Computed values

When GaP (F-43m) is measured, the shear modulus is 56.5 GPa, the Young's modulus is 139 GPa (polycrystal, 298 K), the Poisson's ratio is 0.31 (single crystal) and the longitudinal speed of sound is 6.32 km/s (298 K). When GaP (zincblende, F-43m) is measured, the Knoop hardness is 964 kgf/mm², or 9.45 GPa. At the PET-MAD-S 1.6 (machine-learned potential) level, wurtzite gallium phosphide (No. 186) shows a shear modulus (Hill average) of 50.42 GPa, a Young's modulus (Hill average) of 124.9 GPa, an energy relative to the Pa-3 structure of -178.4 meV/atom, a Poisson's ratio (Hill average) of 0.239, a Vickers hardness (empirical estimate) of 7.613 GPa and a longitudinal speed of sound in a polycrystal of 5.963 km/s.
According to PBE, PdRuFe4 (No. 67) (+2.4% (001) biaxial strain) has a density of states within about 0.4 eV of the Fermi level of 0.984 states/eV per atom, a spin polarisation near the Fermi level of -16.64 %, a largest spin moment on one atom of 2.788 μB and a mean in-plane stress, positive in tension of 6.735 GPa.
At the PBE+D3(BJ) level, ordered W0.5Mo0.5S0.25Se1.75 (No. 8) (-1.5% (100) biaxial strain) (remark: doubtful) shows an electron effective mass of 0.45 m_e.
According to RPBE, Hf6TaC7 (No. 12) has a density of states within about 0.4 eV of the Fermi level of 0.174 states/eV per atom.
At the MACE-MPA-0 (machine-learned potential) level, InCuGa2O4 (No. 187) shows a volume of 12.4 Å³/atom.
At the PBE+D3(BJ) level, MoVS4 (No. 164) (+0.5% uniaxial deformation along [1-100]) shows a volume of 16.9 Å³/atom.
According to PW91, NbW2 (No. 69) has a density of states within about 0.2 eV of the Fermi level of 0.450 states/eV per atom and a mean Fermi velocity of 8.093 10⁵ m/s.
According to PBE, Cu3Bi2PS6 (No. 164) has a calculated band gap of 0.00 eV.
According to PET-OMat-S (machine-learned potential), In3Sn (No. 139) has a formation energy of -0.01 eV/atom.
According to PBEsol, half-Heusler MgNiBi has a density of states within about 0.2 eV of the Fermi level of 0.479 states/eV per atom and a mean Fermi velocity of 6.818 10⁵ m/s.
According to SevenNet-0 (machine-learned potential), BaSrSnTiO6 (Pmmm) has a lowest optical phonon at the zone centre (negative if imaginary) of -244.9 cm⁻¹.
At the PET-MAD-S 1.6 (machine-learned potential) level, In4O4SSe (No. 47) shows a volume of 17.3 Å³/atom.
According to PBEsol, AlBNAs (No. 160) (-1.5% (10-10) biaxial strain) has a strain normal to the (10-10) plane of 0.621 %.
At the PBE level, CaSrHfSnO6 (No. 47) (remark: doubtful) shows a hole mass (harmonic mean over directions) of 1.224 m_e.
At the SevenNet-0 (machine-learned potential) level, ordered In0.2Sc0.8N (No. 160) shows a lowest optical phonon at the zone centre (negative if imaginary) of 61.95 cm⁻¹.
When unstrained HfS2 (P-3m1) is measured, the electronic permittivity is 6.2 (in the basal plane) and the refractive index is 2.49. At the PBE+D3(BJ) level, 1T-hafnium disulfide (No. 164) (under biaxial strain of +2.4% in the (0001) plane, other dimensions fixed) shows a lowest optical phonon at the zone centre (negative if imaginary) of 144.1 cm⁻¹, a mean electronic relative permittivity of 8.325 and a long-wavelength refractive index (mean over directions) of 2.885.
At the SevenNet-0+D3(BJ) (machine-learned potential) level, ordered AlP0.5As0.5 (No. 160) (+2.25% (11-20) biaxial strain) shows a volume of 22.0 Å³/atom.
At the r2SCAN level, ThPt2Ge2 (No. 139) shows a lattice constant a of 4.416 Å, a lattice constant c of 9.852 Å, a density of 13.27 g/cm³ and a mean distance to the nearest neighbour of 2.659 Å.
Measurements on GeO2 (rutile, P42/mnm) find a band gap of 4.68 eV (10 K, optical absorption). According to PW91+SOC, beta-quartz GeO2 (P6222) has a calculated smallest direct gap of 3.297 eV.
At the HSE06@PBE level, GeSi2O6 (No. 5) (+2.4% uniaxial deformation along [001]) shows a calculated band gap of 6.66 eV.
At the optB88-vdW level, ScPtAgGa (F-43m) shows a density of states within about 0.2 eV of the Fermi level of 0.400 states/eV per atom and a mean Fermi velocity of 5.998 10⁵ m/s.
According to PBEsol, wurtzite magnesium telluride (No. 186) (under biaxial strain of +4.5% in the (10-10) plane, other dimensions fixed) has a mean distance to the nearest neighbour of 2.850 Å, a shortest distance from Te to its first shell of neighbours of 2.850 Å and a longest distance from Te to its first shell of neighbours of 2.893 Å.
According to PBEsol, Sc2AlN3 (C2/m) has an electron effective mass of 0.26 m_e.
According to MEAM (force field), NiCu (Pmmn) (-0.75% biaxial strain in the (001) plane) has an energy relative to the unstrained cell of 1.141 meV/atom and a mean in-plane stress, positive in tension of -2.199 GPa.
Experimentally, NiWO4 (P2/c) has an optical gap of 3.0 eV (from a Tauc plot that assumes an indirect gap, at room temperature, by optical absorption, on a platelet of compacted powder). According to HSE06, NiWO4 (nickel tungstate) (No. 13) (-1.2% uniaxial deformation along [001]) has a calculated band gap of 3.40 eV.
According to SCAN, L12 LaPd3 (No. 221) has a density of states within about 0.2 eV of the Fermi level of 0.231 states/eV per atom and a mean Fermi velocity of 7.878 10⁵ m/s.
At the PBE+D3(BJ) level, TaMoS2Se2 (No. 156) (under an applied pressure of 6 GPa) shows a volume of 17.7 Å³/atom.
According to PBE, FeCo2NiB4 (Pm) (-4.5% biaxial strain in the (100) plane) has a lattice constant a of 4.118 Å, a lattice constant b of 2.898 Å, a lattice constant c of 5.013 Å, a density of 7.652 g/cm³, a mean distance to the nearest neighbour of 1.920 Å and a shortest distance from Ni to its first shell of neighbours of 2.086 Å.
According to MACE-MPA-0 (machine-learned potential), V2O2Te (I41md) (at 5 GPa) has a volume of 17.3 Å³/atom.
At the PBE level, Mn4Rh2C (No. 227) shows a formation energy of 0.09 eV/atom.
Measurements on unstrained TiO2 (P42/mnm) find a highest zone-centre phonon of 828 cm⁻¹ (300 K, polarised Raman). At the PBE level, rutile (titanium dioxide) (+1.5% (100) biaxial strain) (remark: without LO-TO splitting) shows a highest zone-center phonon of 758 cm-1.
According to MACE-MPA-0 (machine-learned potential), IrPtO4 (Pmmm) (-1% biaxial strain in the (001) plane) has a volume of 11.0 Å³/atom.